Computed values

DD-r2SCANH predicts that ScAlN2 (space group P4/mmm) (-2.4% biaxial strain in the (001) plane) has a theoretical bandgap energy of 1.5 eV.
HSE06 gives PbCdSn2Sb4 (space group I-4) (+1.6% biaxial strain in the (001) plane) a theoretical bandgap energy of 0.0 eV.
HSE06 gives Sr2Au2GeSi (space group P4mm) (on the lattice of Sr2Rh2GeSi) a theoretical bandgap energy of 0.0 eV.
HSE06 predicts that monoclinic PbZn₃Se₂STe (space group Cm, #8) (on the lattice of CdZn3Se2STe) has a theoretical bandgap energy of 1.1 eV.
SCAN predicts that KNaTa2O6 (space group Fm-3m) has a theoretical bandgap energy of 2.7 eV.
HSE06 gives orthorhombic CsMgZn₃As₃ (space group Pmm2, #25) a theoretical bandgap energy of 1.0 eV.
ωB97X predicts that tetragonal NaMgBN₂ (space group I-4m2, #119) (-0.75% uniaxial strain along [001]) has a theoretical bandgap energy of 7.3 eV.
HISS gives CaCu2Au3 (space group P6/mmm) (on the lattice of CaCu2Zn3) a theoretical bandgap energy of 0.0 eV.
HSE06 predicts that Y3Ru2Au (space group P4/mmm) has a theoretical bandgap energy of 0.0 eV.
HSE06 predicts that hexagonal Sr₂Zn₂GeSn (space group P-6m2, #187) has a theoretical bandgap energy of 0.0 eV.
r2SCAN+D4 predicts that orthorhombic lanthanum indate (space group Pnma, #62) (-1.5% uniaxial strain along [100]) has a theoretical bandgap energy of 3.5 eV.
AM05 predicts that hexagonal titanium arsenide (TiAs) (space group P-6m2, #187) has a theoretical bandgap energy of 0.0 eV. Experimentally, TiAs (P63/mmc) has a band gap of 0 eV (metallic, no gap).
HSE06 predicts that orthorhombic Hf₂ZrMoC₄ (space group Pmmm, #47) has a theoretical bandgap energy of 0.0 eV.
HSE06 gives orthorhombic Ca₅TeSe₄ (space group Immm, #71) (at 0.5 GPa) a theoretical bandgap energy of 2.6 eV.
LDA predicts that cubic distrontium germanide (Sr₂Ge) (space group Fm-3m, #225) has a theoretical bandgap energy of 0.2 eV.
r2SCAN0 gives orthorhombic arsenic trisulfide (As₂S₃) (space group Pmn2₁, #31) (on the lattice of P2S3) a theoretical bandgap energy of 2.6 eV. As measured, unstrained As2S3 (amorphous) has an optical gap of 2.32 eV (300 K, liquid quenched).
PBEsol gives orthorhombic Al₂PSb (space group Pmc2₁, #26) (at 2 GPa) a theoretical bandgap energy of 0.7 eV.
HSE06 predicts that rhombohedral AgIn₂BiI₆ (space group R3, #146) has a theoretical bandgap energy of 2.1 eV.
LDA gives tetragonal Mg₄RhAg (space group P4/mmm, #123) (at 4.5 GPa) a theoretical bandgap energy of 0.0 eV.
PBEsol+D3(BJ) gives stannite copper cadmium tin sulfide (space group I-42m, #121) (+3.6% uniaxial strain along [100], other dimensions held) a theoretical bandgap energy of 0.0 eV. Experiment gives unstrained Cu2CdSnS4 (stannite, I-42m) a band gap of 1.29 eV (direct).
B3LYP predicts that MgHgS2 (space group C2/m) has a theoretical bandgap energy of 3.0 eV.
HSE06 predicts that orthorhombic TiNbPtAl₅ (space group Pmm2, #25) has a theoretical bandgap energy of 0.0 eV.
PBEsol predicts that cubic ScPtPdIn (space group F-43m, #216) (-1.2% biaxial strain in the (111) plane) has a theoretical bandgap energy of 0.0 eV.
HISS predicts that cubic CrFeCoPb (space group F-43m, #216) (on the lattice of CrFeCoGe) has a theoretical bandgap energy of 0.0 eV.